Simulation summary

- rhombohedral Na$_{2}$Mg(CO$_{3}$)$_{2}$ (space group R$\bar{3}$): r2SCANh bulk elastic modulus 77 GPa; vs observed: bulk modulus = 71.1 GPa (single crystal, synchrotron single-crystal XRD in a diamond-anvil cell to 13.7 GPa)
- RuO2 (space group Pa-3): vdW-DF-cx total magnetic moment per atom 0.00 μB per atom